DFT results

Q: What does r2SCAN meta-GGA give for AgSnSbTe3 (01-13) (P3m1, #156)?
A: The surface energy per unit area is 0.27 J/m^2.

Task: estimate the r2SCAN meta-GGA result for ZrGeSi (041) (Cmcm, #63).
Answer: surface energy per unit area 1.43 J/m^2

Task: estimate the r2SCAN meta-GGA result for intermetallic TaW2Pd (100) (P42/mmc, #131).
Answer: surface energy per unit area 2.97 J/m^2

Task: estimate the r2SCAN meta-GGA result for yttrium scandium lead nitride (YSc2PbN) (P4/mmm, #123) (remark: the magnetic order is undecided).
Answer: magnetic moment per atom 0.05 Bohr magnetons per atom

Q: What does r2SCAN meta-GGA give for HfTiCN (01-18) (R-3m, #166) (remark: on (01−18), N next to Hf, H to C)?
A: The dissociative chemisorption energy of NH3 with fragments on neighbouring sites at the r²SCAN level is -0.71 eV.

Q: What does HSEsol give for Ag12PbMg5Ge6Se24 (P1)?
A: The formation energy from the elements is -0.51 eV per atom.

Task: estimate the the study of a defect (r²SCAN+rVV10, against HSE06's band edges) result for interstitial H (H_i) in scandium tin selenide (Sc2SnSe4) (Pnma, #62).
Answer: E_form (mid-gap Fermi level, growth conditions favoring the defect) 1.26 eV

Q: What does the study of adsorption in HSE06 (starting from r²SCAN's structures) give for the (001) surface of Ba2Be2ZrO6 (C2/m)?
A: The ΔE_F* (HSE06) is 1.25 eV.

Q: What does r2SCAN meta-GGA give for KBa7V4O16TeI (Cm)?
A: The density is 4.53 g/cc and the cohesive energy is 5.67 eV per atom.

Q: What does r²SCAN+rVV10 give for magnesium cadmium beryllium telluride (MgCdBe2Te4) (Pc, #7)?
A: The K0 is 49 GPa.

Q: What does r²SCAN, averaged at 300 K, over all directions give for yttrium silver aluminum oxide (Y2AgAlO5) (P-6m2, #187)?
A: The average effective mass of holes is 3.48 m0.

Q: What does r²SCAN+rVV10 give for Rb2MgSb4O12 (R-3, #148)?
A: The density is 5.50 g/cc, the formation energy with respect to competing phases is 41 meV/atom and the cohesive energy is 4.44 eV per atom.

Task: estimate the r²SCAN+rVV10 result for the (010) surface of NaMg2GaTe4 (Pmn21).
Answer: valence band maximum below the vacuum level 5.53 eV

Q: What does r2SCAN meta-GGA give for thallium niobium oxide (TlNb3O8) (Cmcm, #63)?
A: The weighted surface energy of the Wulff shape is 0.33 J/m^2, the proportion of the equilibrium particle surface occupied by the dominant facet type is 66 %, the particle flatness (Wulff model) is 4.52, the elongation of the Wulff polyhedron is 1.01, the Wulff shape sphericity Ψ is 0.65 and the ΔEf (5 nm particle) is -2.607 eV per atom.

Task: estimate the r2SCAN meta-GGA result for the (221) surface of PdIn (Pm-3m).
Answer: electron work function 4.40 eV

Q: What does r²SCAN+U+rVV10 give for Cu4WO5 (I-4)?
A: The K0 is 35 GPa.

Q: What does r2SCAN meta-GGA give for the (112) facet of strontium ruthenium germanide (SrRuGe3) (I4mm, #107)?
A: The surface energy per unit area is 0.97 J/m^2.

Q: What does HSE06 hybrid DFT give for InRhO3 (Pnma)?
A: The calculated Eg is 2.18 eV.

Task: estimate the r2SCAN meta-GGA result for magnesium zinc oxide (Mg3ZnO4) (I4/mmm, #139).
Answer: density 4.48 g/cc, formation energy with respect to competing phases 22 meV/atom and cohesive energy 4.86 eV per atom

Q: What does DD-r²SCANH with spin-orbit coupling give for Zn3SnO2F6 (P2/m, #10)?
A: The calculated Eg is 6.65 eV.

Q: What does r²SCAN+rVV10 give for NaBeAlTe3 (C2/c)?
A: The magnetic moment per atom is 0.00 Bohr magnetons per atom.

Q: What does r2SCAN meta-GGA give for nickel selenide (NiSe) (Cmcm, #63)?
A: The volume is 16.2 Å³ per atom.
In experiments on NiSe (P63/mmc), the volume is 15.51 Å³/atom (diffraction).

Q: What does HSE06 hybrid DFT give for In4Al2Si3O11 (P21212, #18)?
A: The calculated Eg is 1.94 eV.

Q: What does r2SCAN meta-GGA give for intermetallic PdIn2 (Im-3m, #229)?
A: The calculated Eg is 0.00 eV.

Task: estimate the r2SCAN meta-GGA result for MgBe2(PO4)2 (P-3c1, #165).
Answer: elastic shear modulus 35 GPa and Young modulus 96 GPa

Task: estimate the r²SCAN+U+rVV10 result for TlFe(CO3)(SeO3) (P1, #1).
Answer: magnetic moment per atom 0.00 Bohr magnetons per atom

Q: What does r²SCAN+rVV10 give for Sr4GeTe2 (Pbam)?
A: The formation energy from the elements is -1.38 eV per atom.

Q: What does rev-vdW-DF2 give for AcHfPS2 (Pnma)?
A: The formation energy from the elements is -1.70 eV per atom.

Task: estimate the r2SCAN meta-GGA result for Ta (P2/m, #10).
Answer: volume 18.1 Å³ per atom
When Ta (P-421m) is measured, the volume is 18.44 Å³/atom (295 K, diffraction).

Task: estimate the r2SCAN meta-GGA result for strontium manganese titanium oxide (Sr3Mn2TiO9) (P-3m1, #164).
Answer: elastic shear modulus 127 GPa and Young modulus 311 GPa

Q: What does r2SCAN meta-GGA give for cesium copper magnesium telluride (CsCuMgTe2) (I-4m2, #119)?
A: The formation energy from the elements is -0.90 eV per atom.

Task: estimate the r²SCAN+rVV10 result for hafnium titanium oxide (HfTi3O8) (Cm, #8).
Answer: calculated Eg 3.26 eV